Q: What does PBEsol give for Hf₂TiVO₈ (space group Cm) (-0.75% uniaxial strain parallel to [001]) (remark: doubtful)?
A: The mh* (harmonic average over directions) is 5.971 mₑ.

Task: estimate the PET-OMAD-S (machine-learned potential) result for SnPbS₄ (space group I-4).
Answer: bulk modulus B 14 GPa

Q: What does LDA give for MnFe₂Co (space group P-6m2)?
A: The net magnetization is 0.00 Bohr magnetons per atom.

Task: estimate the PBE+U result for RbNiV₂O₇ (space group P2/c).
Answer: lattice constant a 8.512 Å, cell parameter along the b axis 4.960 Å, c 6.939 Å and ∠(a, c) of the conventional cell 100.7 deg

Q: What does SCAN give for MgSnO2 (space group Imma)?
A: The electron effective mass m* is 0.31 mₑ.

Q: What does AM05 give for BiTaSe₄ (space group Cmmm)?
A: The enthalpy of formation is -0.31 eV/atom.

Task: estimate the SevenNet-0 (machine-learned potential) result for tetragonal PTO (space group P4mm).
Answer: energy relative to the Pm-3m phase -39.43 meV per atom

Q: What does PET-OMat-S (machine-learned potential) give for AlBP₂ (space group P3m1) (-2% (0001) biaxial strain)?
A: The volume is 15.6 Å³/atom.

Task: estimate the HSE06@PBE result for MgZnGe₂O₆ (space group R3).
Answer: calculated band-gap energy 4.81 eV

Q: What does PET-OMat-S (machine-learned potential) give for Mg₂PdAg (space group P4/mmm) (+2.4% (110) biaxial strain)?
A: The volume is 17.9 Å³/atom.

Q: What does LDA give for Ba2ZrTiO6 (space group P4/mmm) (-1.5% uniaxial strain along [110])?
A: The calculated minimum vertical band gap is 1.925 eV.

Q: What does PBE give for cubic SbK₃ (space group Fm-3m) (remark: doubtful)?
A: The static dielectric constant is 20.8.

Task: estimate the PBE+D3 result for CdZn3O4 (space group Cm) (-2% biaxial strain in the (100) plane).
Answer: mh* (harmonic average over directions) 0.246 mₑ

Q: What does LAK give for Ru₄BiP (space group P4mm)?
A: The enthalpy of formation is 0.20 eV/atom.

Task: estimate the PBEsol result for MoIr (space group P-3m1) (in the RuIr lattice).
Answer: average distance from each atom to its closest neighbor 2.598 Å and ⟨d⟩ from the Mo site to its 12 NNs 2.700 Å

Task: estimate the PBE result for rock-salt lanthanum arsenide.
Answer: volume 29.9 Å³/atom
Experimentally, LaAs (Fm-3m) has a volume of 29.09 Å³/atom (diffraction).

Q: What does r²SCAN0 give for MnNiCl₂Br₂ (space group C2/m)?
A: The calculated band-gap energy is 4.47 eV.

Task: estimate the CHGNet 0.3.0 (machine-learned potential) result for ScFe₃O₆ (space group R3).
Answer: elastic stiffness c44 52.80 GPa, Poisson's ratio (Voigt–Reuss–Hill average) 0.336, vL (polycrystal) 6.656 km s⁻¹, S-wave velocity of the polycrystalline material 3.309 km s⁻¹ and Debye temperature derived from elastic moduli 497.2 K

Q: What does r2SCAN give for Ga₅P₃As₂ (space group R3m) (-0.75% (0001) biaxial strain)?
A: The calculated band-gap energy is 1.32 eV.
Experimentally, unstrained GaAs0.4P0.6 (alloy, F-43m) has a band gap of 2.1 eV (300 K).

Task: estimate the PET-MAD-S 1.6 (machine-learned potential) result for CdB4Sn (space group Pmmm) (remark: doubtful: it relaxed to a cell whose proportions differ from the given one's by over 8%; without LO-TO splitting).
Answer: highest Γ-point phonon frequency 733 1/cm

Q: What does EAM (force field) give for Co2AgPd (space group P-6m2) (+1.6% uniaxial strain along [1-100])?
A: The strain energy per atom is 1.633 meV per atom and the uniaxial stress σ (positive in tension) is 2.380 GPa.

Task: estimate the SevenNet-l3i5 (machine-learned potential) result for BaSrZrSnO₆ (space group I-4).
Answer: volume 14.6 Å³/atom

Q: What does r2SCAN give for hafnium germanate (space group P-4m2) (P = 3 GPa)?
A: The volume is 10.3 Å³/atom.
As measured, HfGeO4 (I41/a) at ambient pressure has a volume of 10.34 Å³/atom (diffraction).

Q: What does PBE+U give for Ca₃NiIrO₆ (space group R-3c)?
A: The net magnetization is 0.09 Bohr magnetons per atom.

Q: What does PBE give for a sheet of TiMoTe₄?
A: The electronic DOS in a window of about ±0.2 eV centered on the Fermi energy is 0.632 states/eV per atom.

Task: estimate the MACE-MPA-0 (machine-learned potential) result for CoNiCuIn (space group F-43m).
Answer: min. optical phonon freq. at Γ (imag. as negative) 106.4 1/cm

Q: What does PBE give for GeSi₂O₆ (space group C222) (+0.5% uniaxial strain parallel to [010])?
A: The electron effective mass m* is 0.54 mₑ.

Q: What does CHGNet 0.3.0 (machine-learned potential) give for ferroelectric lithium tantalate (+0.5% uniaxial strain parallel to [11-20])?
A: The volume is 11.0 Å³/atom.
Measurements on unstrained LiTaO3 (R3c) find a volume of 10.56 Å³/atom (diffraction).

Task: estimate the SevenNet-l3i5 (machine-learned potential) result for SnSi₅C₆ (space group P3m1).
Answer: min. optical phonon freq. at Γ (imag. as negative) 87.56 1/cm

Q: What does PBE give for In₂GaAlSb₄ (space group Cm) (+3% (001) biaxial strain)?
A: The volume is 34.4 Å³/atom.

Task: estimate the PBEsol result for Hf₃Zr₂C₅ (space group R-3m) (+1.8% [0001]/[1-100] shear strain).
Answer: average distance from each atom to its closest neighbor 2.293 Å, minimum first-shell distance around Hf 2.286 Å and maximum first-shell Hf–neighbour separation r_max 2.319 Å

Task: estimate the HSE06@PBE result for MgH₄ZnO₄ (space group P2/m) (+1.2% (100) biaxial strain).
Answer: calculated minimum vertical band gap 5.098 eV